First-principles data

Formula; Space group; Method; Result; measured
hexagonal Ca2CuAl3 intermetallic; P6_3/mmc, no. 194; DFT-r2SCAN; "ħΩ_p 3.6 eV; vF,rms 0.55 ×10⁶ m/s; Allen–Dynes logarithmically averaged phonon energy 22 meV; Allen–Dynes root-mean-square phonon frequency ω2 26 meV; λ⟨ω²⟩ 170 meV²; phonon energy at 50% of the integrated e-ph coupling strength λ 25 meV"; -
orthorhombic scandium phosphide (Sc3P2); Pnma, no. 62; DFT-r2SCAN; "ħΩ_p 2.0 eV; vF,rms 0.24 ×10⁶ m/s; spin-summed density of states at the Fermi energy 0.50 per eV per atom; electron-phonon coupling strength 0.22; transport EPC parameter 0.23; λtr-weighted median phonon energy 24 meV"; -
cubic zirconium antimonide (ZrSb); P2_13, no. 198; PBEsol + SOC; "ħΩ_p 3.7 eV; vF,rms 0.52 ×10⁶ m/s; spin-summed density of states at the Fermi energy 0.44 per eV per atom; electron-phonon coupling strength 0.24; transport EPC parameter 0.25; λtr-weighted median phonon energy 19 meV"; -
SrCoB; P4/nmm; DFT-r2SCAN; "ħΩ_p 1.9 eV; vF,rms 0.39 ×10⁶ m/s; Allen–Dynes logarithmically averaged phonon energy 25 meV; Allen–Dynes root-mean-square phonon frequency ω2 38 meV; λ⟨ω²⟩ 100 meV²; phonon energy at 50% of the integrated e-ph coupling strength λ 24 meV"; -
HfRuSb; F-43m; DFT-r2SCAN; "ħΩ_p 4.2 eV; vF,rms 0.36 ×10⁶ m/s; Allen–Dynes logarithmically averaged phonon energy 13 meV; Allen–Dynes root-mean-square phonon frequency ω2 16 meV; λ⟨ω²⟩ 180 meV²; phonon energy at 50% of the integrated e-ph coupling strength λ 16 meV"; -
tetragonal lanthanum manganese silicide (LaMn2Si2); I4/mmm, no. 139; DFT-PBEsol; "spin-resolved plasma frequency ωp (each spin) 1.5 eV; N(EF) per spin 0.77 per eV per atom; electron-phonon coupling strength for carriers of either spin 1.12; λtr (each spin) 1.16"; -
tetragonal palladium silver phosphide (Pd5AgP); P4/mmm, no. 123; DFT-r2SCAN; "ħΩ_p 5.0 eV; vF,rms 0.62 ×10⁶ m/s; spin-summed density of states at the Fermi energy 0.38 per eV per atom; electron-phonon coupling strength 0.21; transport EPC parameter 0.21; λtr-weighted median phonon energy 14 meV"; -
rhombohedral Ti3Ni4Zn intermetallic; R-3m, no. 166; DFT-r2SCAN; "plasma frequency along the a axis 3.3 eV; ħω_p,c 3.0 eV"; -
merenskyite (PdTe2); -; DFT-r2SCAN; "ħΩ_p 5.3 eV; vF,rms 0.75 ×10⁶ m/s; spin-summed density of states at the Fermi energy 0.49 per eV per atom; electron-phonon coupling strength 0.56; transport EPC parameter 0.59; λtr-weighted median phonon energy 10 meV"; plasma energy = 4.5 eV (roughly, in the basal plane, at a low temperature, from the optical conductivity's spectral weight, on a single crystal), electron–phonon coupling constant = 0.59 (polycrystal, by McMillan's formula, McMillan formula with mu* = 0.13)
Cu3Au-type ScIr3; -; DFT-r2SCAN; "ħΩ_p 6.4 eV; vF,rms 0.45 ×10⁶ m/s; Allen–Dynes logarithmically averaged phonon energy 15 meV; Allen–Dynes root-mean-square phonon frequency ω2 16 meV; λ⟨ω²⟩ 230 meV²; phonon energy at 50% of the integrated e-ph coupling strength λ 14 meV"; -
hexagonal Zr5Si3N; P6_3/mcm, no. 193; DFT-r2SCAN; "plasma frequency along the a axis 2.2 eV; ħω_p,c 3.4 eV"; -
tetragonal HfPdPtAu intermetallic; I-4m2, no. 119; DFT-r2SCAN; "ħΩ_p 4.8 eV; vF,rms 0.72 ×10⁶ m/s; spin-summed density of states at the Fermi energy 0.28 per eV per atom; electron-phonon coupling strength 0.16; transport EPC parameter 0.17; λtr-weighted median phonon energy 14 meV"; -